Computed values

crystal  symmetry  case  experiment  functional  remark  result
WTaC  C2/m  -  -  DFT-LDA  -  computed VBM–CBM gap 0.00 eV
ordered AlP₀.₂₅As₀.₇₅  Amm2  -  -  PET-OMat-S (machine-learned potential)  -  bulk modulus 71 GPa
CuLi₂N  P3m1  ε_[11-20] = +3%, uniaxial  -  PET-MAD-S 1.6 (machine-learned potential)  -  atomic volume 10.9 Å^3/atom
Al2PBr  R-3m  at 1.5 GPa  -  DFT-LDA  -  atomic volume 19.1 Å^3/atom
zinc-blende indium phosphide  -  -  highest zone-centre phonon = 305 cm⁻¹ (zinc blende, single crystal, 300 K, Raman scattering)  DFT (PBEsol)  without LO-TO splitting  top zone-centre optical mode 296 1/cm
Pb₂AuNiMn₂  R3m  -  -  PET-OMat-S (machine-learned potential)  -  wavenumber of the lowest-lying optical phonon at the Brillouin zone centre (negative if imaginary) 47.31 1/cm
Pb2Zn2S3Se  P3m1  -  -  DFT (PBEsol)  -  direction-averaged hole mass m_h (harmonic mean) 0.674 m₀
Ti₂EuSrO₆  Fm-3m  12 GPa  -  WC  -  net magnetic moment μ 0.68 μB/atom
Ag3Cu3Sb2  Pmm2  -  -  DFT-LDA  -  atomic volume 16.4 Å^3/atom
InAgCs₂I₆  P4/mmm  -  -  PET-OMAD-S (machine-learned potential)  -  wavenumber of the lowest-lying optical phonon at the Brillouin zone centre (negative if imaginary) -28.47 1/cm
Ti₂ZrN₃  I4/mmm  -  -  DFT (PBEsol)  -  wavenumber of the lowest-lying optical phonon at the Brillouin zone centre (negative if imaginary) 189.1 1/cm
P  -  sheet, +1.6% biaxial strain in its plane  -  SevenNet-l3i5 (machine-learned potential)  -  E(ε) − E(0) 3.637 meV per atom; avg. in-plane σ_2D (tension > 0) 0.920 N/m